{"formula": "cubic Fe3Ge", "sg": "No. 221", "xc": "DFT-PBEsol", "magnetic moment [μB/atom]": 1.56, "experiment": "net moment = 1.65 μB/atom (by magnetisation measurements)"}
{"formula": "orthorhombic TaTiCo6", "sg": "No. 25", "case": "+2% biaxial strain in the (001) plane", "xc": "BEEF-vdW", "density of states within about 0.2 eV of the Fermi level [states/eV per atom]": 1.167, "spin polarisation near the Fermi level [%]": -55.18, "largest spin moment on one atom [μB]": 0.961}